* YNi2B2C [I4/mmm]: r²SCAN isotropic shear modulus 81.6 GPa, isotropic Young's modulus 215 GPa, isotropic Poisson's ratio 0.316, elastic constant C11 301 GPa, elastic constant C12 146 GPa, elastic constant C13 144 GPa; vs experiment: C11 284 GPa (300 K, time of flight), C12 157 GPa (300 K, ultrasound), C13 125 GPa (300 K, ultrasound)
* alpha-bismuth triborate: r2SCAN+D4, Reuss's bound, as under hydrostatic pressure bulk modulus 29 GPa; vs experiment: bulk modulus 38 GPa (high-pressure powder XRD)
* zinc-blende cadmium selenide [F-43m]: optB86b-vdW elastic constant C33 59.1 GPa, elastic constant C44 20.6 GPa, elastic constant C66 20.6 GPa
* wurtzite aluminum nitride: revPBE elastic constant C33 344 GPa, elastic constant C44 110 GPa, elastic constant C66 121 GPa; vs experiment: C33 390 GPa, C44 118 GPa (hexagonal, single crystal, 298 K), C66 130 GPa
* benitoite-type TiBaSi3O9: r2SCAN+rVV10 lattice constant a 6.631 Å, lattice constant c 9.776 Å; vs experiment: a = 6.643, c = 9.757 Å (benitoite)
* chalcopyrite cadmium germanium phosphide: HSEsol lattice constant a 5.701 Å, lattice constant c 10.768 Å; vs experiment: a = 5.741, c = 10.775 Å
* cesium silver bismuth bromide double perovskite: revPBE+D3 isotropic shear modulus 9.02 GPa, isotropic Young's modulus 23.8 GPa, isotropic Poisson's ratio 0.322, elastic constant C11 38.1 GPa, elastic constant C12 14.5 GPa, elastic constant C13 14.5 GPa; vs experiment: Young's modulus 22.6 GPa, C11 44.5 GPa (by inelastic x-ray scattering, on a single crystal), C12 19.4 GPa (single crystal, 293 K, Brillouin light scattering)
* iron pyroborate [P-1]: r²SCAN energy of formation -1.99 eV/atom
* Cs3Sb2Br9 [P-3m1]: HSEsol calculated least direct gap 2.36 eV; vs experiment: optical gap 2.3 eV (powder)
* Pd3Gd [Pm-3m]: optB86b-vdW (remark: in its own antiferromagnetic order) net moment 0.00 μB/atom; vs experiment: saturation moment per atom 1.75 μB (cubic AuCu3 type, 1.8 K, isothermal magnetisation)
* perovskite potassium copper fluoride [I4/mcm]: r2SCAN0 energy of formation -2.58 eV/atom
* TiCl4 [P21/c]: r2SCAN-L lattice constant a 9.770 Å, lattice constant b 6.539 Å, lattice constant c 9.796 Å, cell angle β 101.99 degrees